formula	symmetry	case	experiment	theory	remark	result
MgSiN2	P3m1, No. 156	-	MgSiN2 (Pna21): density 3140 kg/m³ (ceramic, 300 K)	PBEsol	-	density 3.071 g/cc; average nearest-neighbour interatomic distance 1.785 Å; cell length a 3.086 Å; length of lattice vector c 5.272 Å; mean distance d_avg of the 4 nearest atoms from the Mg site 2.004 Å
AlGaInAs3	Cm, No. 8	-	-	HSE06@PBE	-	calculated energy gap 1.3 eV
anti-Ruddlesden–Popper Bi2Ca4O	-	-1.5% axial strain in the [001] direction	-	PBEsol	-	strain energy 1.553 meV atom⁻¹; uniaxial normal stress (compression negative) -1.209 GPa
BiCuSCl2	Cmcm, No. 63	-	volume 21.81 Å³/atom (diffraction)	MACE-MPA-0+D3(BJ) (machine-learned potential)	-	volume per atom 21 A^3/atom
MgZn	P63/mmc	+2.4% uniaxial strain along [0001], other dimensions held	-	MACE-MPA-0 (machine-learned potential)	-	strain energy 1.935 meV atom⁻¹; uniaxial normal stress (compression negative) 1.373 GPa
Ta5MoN6	P-6m2	-1.2% biaxial strain in the (0001) plane	-	r²SCAN	-	DOS near EF (about ±0.4 eV) 0.173 states/eV per atom; strain energy 8.256 meV atom⁻¹; average in-plane stress (tensile positive) -9.948 GPa
Zr2N2O	I4/mmm, No. 139	-	-	PBE	-	Debye temperature from elastic constants 391.0 K
hexagonal WO3	P6/mmm	+1.6% uniaxial strain along [0001]	unstrained WO3 (P6/mmm): volume 14.99 Å³/atom (diffraction)	PET-OMAD-S (machine-learned potential)	-	volume per atom 15 A^3/atom
Hg3Cd3S4Se2	Cm, No. 8	+1.6% axial strain in the [100] direction	-	SevenNet-0 (machine-learned potential)	-	strain energy 0.859 meV atom⁻¹; uniaxial normal stress (compression negative) 0.626 GPa
NiAs-type CrTe	-	ferromagnetic configuration	CrTe (NiAs type, P63/mmc): ordered moment 2.45 μB (for Cr)	PBE	-	DOS near EF (about ±0.4 eV) 0.651 states/eV per atom; spin polarization near the Fermi level 35.33 %; highest spin moment of any atom 3.154 μ_B
AgCuCl2	R-3m	-	-	GFN1-xTB (tight binding)	-	min. optical phonon freq. at Γ (imag. as negative) 65.76 cm-1
wurtzite ZnS	-	under biaxial strain of -3.6% in the (11-20) plane, other dimensions fixed	unstrained ZnS (phase not stated): static permittivity 8.4 (low frequency)	PBE	-	total (electronic + ionic) dielectric constant 8
HfNbC2	Fmmm	-	-	RPBE	doubtful: it includes the strain energy of another functional's geometry	formation enthalpy -0.8 eV/atom
ZnCd2S3	I-4m2, No. 119	-	-	Stillinger-Weber (force field)	-	bulk modulus K 69 GPa
theta-Ni2Si	P63/mmc	-	volume 10.51 Å³/atom (diffraction)	LDA	-	volume per atom 10 A^3/atom
Al3AsBi2	P3m1, No. 156	-	-	LDA	-	formation enthalpy -0.1 eV/atom